Simulation summary

| formula | symmetry | system | functional | remark | result | measured |
|---|---|---|---|---|---|---|
| orthorhombic Sc5SbSe4 | Immm | - | r2SCAN+rVV10 | - | density 5.20 g/cm³; energy above competing phases 44 meV/atom; cohesive energy 5.15 eV/atom; states at Fermi level 0.56 per eV per atom | - |
| tetragonal EuIr2Al2 | P4/nmm | - | r2SCAN meta-GGA | - | density 10.66 g/cm³; energy above competing phases -1 meV/atom; cohesive energy 5.60 eV/atom; states at Fermi level 0.66 per eV per atom | - |
| tetragonal Fe8Si | I4/mmm | - | r2SCAN meta-GGA | not an altermagnet | spin polarisation of a current along its best direction 0.00 %; largest altermagnetic splitting 0.00 eV; mean altermagnetic splitting 0.000 eV | - |
| Ca2Al7 | C2/m | - | r2SCAN meta-GGA | - | density 2.45 g/cm³; energy above competing phases 63 meV/atom; cohesive energy 3.44 eV/atom; states at Fermi level 0.43 per eV per atom | - |
| monoclinic KMn3O6 | C2/m | - | r2SCAN+U | - | magnetic moment 0.00 μB/atom | - |
| ScGaO3 | P63cm | - | PBE0 | - | calculated band gap 5.71 eV | - |
| cubic Fe13Ge3 (211) surface | Pm-3m | - | r2SCAN meta-GGA | - | surface energy 2.08 J/m2 | - |
| cubic manganese | I-43m | - | r2SCAN meta-GGA | - | magnetic moment 0.37 μB/atom | - |
| tetragonal MnFeSn4 (101) surface | I422 | - | r2SCAN meta-GGA | - | surface energy 0.71 J/m2 | - |
| tetragonal CaBeAsF | P4/nmm | - | an optimally tuned hybrid with spin-orbit coupling | - | calculated band gap 2.09 eV | - |
| trigonal Cr5S6 | - | - | r2SCAN meta-GGA | - | volume 16.6 Å³/atom | volume 16.21 Å³/atom (diffraction) |
| tetragonal Fe7Ni5 | P4/mmm | double counting: fixed, bands: pbesol, kelvin: 600 | PBEsol+DMFT at 600 K with a fixed double counting | - | magnetic ions' share of the states at the poorer edge of the gap by DMFT, taken as 0 if there is no gap or a wide band sets it 0.00 %; mean lasting moment of the Fe atoms by DMFT 2.05 μB | - |
| monoclinic Mn3CoP4 | Pm | - | r2SCAN meta-GGA | - | volume 12.1 Å³/atom | - |
| orthorhombic LaCo2AsN | Cmcm | - | r2SCAN meta-GGA | - | calculated band gap 0.00 eV | band gap 0 eV (metallic, no gap) |
| KZnAsO4 | I-4 | - | HSE06 hybrid DFT | - | calculated band gap 5.22 eV | - |
| tetragonal Ti4TaN4 | I4/m | - | r2SCAN meta-GGA | - | density 7.44 g/cm³; cohesive energy 6.79 eV/atom; states at Fermi level 0.40 per eV per atom | - |
| hexagonal ScAuGe | P63mc | - | r2SCAN meta-GGA | - | volume 18.6 Å³/atom | volume 18.34 Å³/atom (diffraction) |
| LiNi2O4 | P4332 | - | r2SCAN+U | - | largest atomic moment 1.67 μB; magnetisation 0.00 T; lead of parallel spins over the best other order -2 meV per magnetic atom | - |
| tetragonal HfTaN | P4/nmm | - | r2SCAN meta-GGA | - | bulk modulus 236 GPa | - |
| orthorhombic Rb2SnO2 | P212121 | - | r2SCAN meta-GGA | - | formation energy -1.52 eV/atom | - |
| antiperovskite Ca3BiN | Pm-3m | - | AFQMC on the volume (with the RPA's size correction) | - | bulk modulus by AFQMC 60.8 GPa; volume by AFQMC 23.31 Å³ per atom; correction by AFQMC to the volume 0.0 % | volume 23.36 Å³/atom (diffraction) |
| cubic PtSnTe | P213 | - | r2SCAN meta-GGA | - | magnetic moment 0.00 μB/atom | - |
| Hf2TcZn | Fm-3m | (210) surface | r2SCAN meta-GGA | - | work function 3.93 eV | - |
| Sr2La2MgMnO8 | Pmm2 | - | r2SCAN meta-GGA | - | largest atomic moment 2.44 μB; magnetisation 0.00 T; lead of parallel spins over the best other order -4 meV per magnetic atom | - |
| Cu11Mn13O32 | C2/m | - | r2SCAN+U | - | largest atomic moment 3.42 μB; magnetisation 0.77 T; size of the spin polarisation at Fermi level 100 %; lead of parallel spins over the best other order -20 meV per magnetic atom | - |
| triclinic ZnTaO3 | P-1 | - | G₀W₀@r2SCAN | - | calculated excess of the least direct gap over the band gap by G0W0, before the exciton 0.10 eV | - |
| wurtz-stannite Li2CdSiS4 | - | - | HSE06 hybrid DFT | - | calculated least direct gap 3.89 eV; density 2.83 g/cm³; energy above competing phases -30 meV/atom | band gap 3.76 eV, density 2.88 g/cm³ (orthorhombic, X-ray density) |
| rhombohedral Hg3In2Se6 | R3 | - | r2SCAN+rVV10 | - | formation energy -0.44 eV/atom | - |
| tetragonal FeAu3 (110) surface | P4/mmm | - | r2SCAN meta-GGA | - | surface energy 1.02 J/m2 | - |
| monoclinic Li2NiP2O7 | P21 | - | r2SCAN+U | - | largest atomic moment 1.73 μB; magnetisation 0.00 T; lead of parallel spins over the best other order -3 meV per magnetic atom | - |
| tetragonal zinc aluminum telluride | I-4 | - | G₀W₀@r2SCAN (with r2SCAN's spin-orbit coupling added) | - | calculated least direct gap by G0W0 with spin-orbit coupling 2.77 eV; calculated excess of the least direct gap over the band gap by G0W0 with spin-orbit coupling 0.09 eV | - |
| Y3C2 | P-3m1 | - | isotropic Eliashberg theory in r2SCAN | - | superconducting temperature by isotropic Eliashberg theory in r2SCAN 0.0 K | - |